First-principles data

crystal; symmetry; case; functional; remark; result; experiment
Pt2GeSi; Pmn21; -; PBEsol; -; "length of lattice vector a 3.616 Å; lattice parameter b 5.728 Å; c lattice constant 6.001 Å"; -
orthorhombic GeSi3; Pmm2; Si-site Ga (GaSi) (site 6 of 6), 11.1% Ga doping; PBEsol; -; calculated ε(lowest unoccupied) − ε(highest occupied) 0.000 eV; -
rock salt LaAs; -; neutral interstitial O (O_i), in the lanthanum-rich limit, using a cell of 32 atoms; PBEsol; doubtful: it includes the strain energy of another functional's geometry; ΔEf -2.51 eV; -
monoclinic In2Ge2O7; -; -; PBE+D3(BJ); doubtful: it includes the strain energy of another functional's geometry; formation enthalpy -1.58 eV per atom; -
hexagonal HCdOCl; P63mc; Cl-site Br (BrCl), 1 in every 8 substituted; r2SCAN; -; "length of lattice vector a 3.703 Å; c lattice constant 10.34 Å; ⟨d⟩ from the doped site to its 6 NNs 2.767 Å; relative change in mean atomic volume 1.240 %"; -
tetragonal La2CoIn8; P4/mmm; In-site Pb (PbIn) (site 3 of 3), 6.25% Pb doping; PBEsol; -; electronic DOS in a window of about ±0.4 eV centered on the Fermi energy 0.489 states/eV per atom; -
monoclinic MgHgZn3S5; Cm; neutral Hg antisite on the Zn site (HgZn) (site 3 of 3), 30-site supercell; r2SCAN; -; "calculated widest band gap in the vicinity of the Fermi level 1.365 eV; calculated ε(lowest unoccupied) − ε(highest occupied) 1.365 eV"; -
orthorhombic Pt4SiGe; Cmmm; -; PBE; -; volume per atom 16.4 Å^3/atom; -
bct Sn; I4/mmm; -; PBE; -; electronic DOS in a window of about ±0.4 eV centered on the Fermi energy 0.529 states/eV per atom; -
tetragonal LaCu2Ge2; I4/mmm; -; PBEsol; -; "length of lattice vector a 4.183 Å; c lattice constant 10.11 Å; density ρ 7.725 g cm⁻³; average distance from each atom to its closest neighbor 2.598 Å; minimum distance between any two atoms 2.443 Å"; a = 4.265, c = 10.17 Å (CeAl2Ga2 type)
InBiSb4Se6Te3; -; sheet; HSE06; doubtful; electron affinity 4.63 eV; -
rock salt TiC; -; (001) facet, film thickness 8.6 Å; PBEsol; -; work function φ 4.52 eV; work function = 3.8 eV ((001) face, experiment quoted from Oshima et al.)
NaLi3Ge8N12; Cm; -; PBEsol; -; electron band mass 0.30 m_0; -
orthorhombic Ti4N4Cl3Br; Fmm2; two-dimensional structure, 1L; PET-OMat-S+D3(BJ) (machine-learned potential); -; cleavage energy Ecl 0.27 J m-2; -
SiGe3O8; C2; Al substituting for Si, 1 in 4; PBEsol; -; "calculated widest band gap in the vicinity of the Fermi level 3.598 eV; calculated ε(lowest unoccupied) − ε(highest occupied) 0.077 eV"; -
MnP-type ZrTe; -; (100) facet, film thickness 11.1 Å; PBE; -; "average distance from each atom to its closest neighbor 2.910 Å; geometric slab thickness excluding atomic radii 10.62 Å; minimum distance between any two atoms 2.854 Å"; -
rhombohedral CdCl2; R-3m; two-dimensional structure, thickness of 2 layers; PBE+D3(BJ); -; electron band mass 0.41 m_0; -
monoclinic As2Se3; P21/c; two-dimensional structure, thickness of 3 layers; LDA; -; electron band mass 0.58 m_0; -
trigonal MgZnO2; P3m1; (11-20) facet, film thickness 4.9 Å; PBEsol; -; "average distance from each atom to its closest neighbor 1.906 Å; geometric slab thickness excluding atomic radii 3.294 Å; minimum distance between any two atoms 1.866 Å"; -
monoclinic LuTaO4; Pc; -; SevenNet-0 (machine-learned potential); -; lowest zone-center optical phonon frequency (negative if imaginary) 89.75 cm^-1; -
tetragonal IrO2; P42/mnm; O-site F (FO), 1 in every 16 substituted; PBE; -; ΔE_sub 0.32 eV; -
rhombohedral Ti2CN; R-3m; (11-20) facet, film thickness 9.1 Å; PET-OMat-S (machine-learned potential); -; surface energy γ 3.06 J m-2; -
trigonal Mg4S2SeTe; P3m1; (11-20) facet, film thickness 6.3 Å; HSE06; -; calculated Eg (direct) 3.461 eV; -
TiWNi2; P4/mmm; (110) surface, 3.7 Å film; r2SCAN+rVV10; doubtful: it includes the strain energy of another functional's geometry; surface energy γ 2.59 J m-2; -